Computed values

Crystal; Space group; System; Functional; Volume [A^3/atom]; lab value
Zn₂Cd₃S₄Te; I4̄m2, No. 119; -; PET-OMat-S (machine-learned potential); 25; -
A-type Gd₂O₃; -; -; GGA-PBEsol; 14; Gd2O3 (Ia-3): volume 15.70 Å³/atom (diffraction)
Zr₂Mo₃C₃Sn₂; P3m1, No. 156; -; GGA-PBE; 18; -
Ba₄HfZrTi₂O₁₂; Amm2, No. 38; (100)-plane biaxial strain: -2%; PET-OMat-S (machine-learned potential); 14; -
TiReS₂Se₂; Pm, No. 6; (001)-plane biaxial strain: +2%; PBE+D3(BJ); 19; -
Pb₃MgSe₄; R3̄m, No. 166; -; GFN1-xTB (tight binding); 24; -
Hg2SeTe; R3m; -; GGA-PBEsol; 32; -
galena (PbS); Fm-3m; -; LDA; 25; volume 26.15 Å³/atom (diffraction)
SrFeNO₂; P4/mmm, No. 123; -; GGA-PBE; 11; -
PbHgS₂; R3̄m, No. 166; -; PET-MAD-S 1.6 (machine-learned potential); 24; -
SrCaNb₂O₆; P4/mmm, No. 123; -; r²SCAN; 13; -
beta-Ti₃Au; -; -; LDA; 16; volume 16.54 Å³/atom (diffraction)
Sr₂TiNbO₆; P4/mmm, No. 123; -; GGA-PBEsol; 12; -
LiNbO₃; P2₁/c, No. 14; uniaxial strain ε = -1.5% along [100]; PET-OMAD-S (machine-learned potential); 12; unstrained LiNbO3 (R3c): volume 10.62 Å³/atom (293 K, diffraction)
ZrCoSi₂; Pmn2₁, No. 31; -; PET-OMat-S (machine-learned potential); 14; -
Fe₂NiCu; Cm, No. 8; -; LDA; 11; -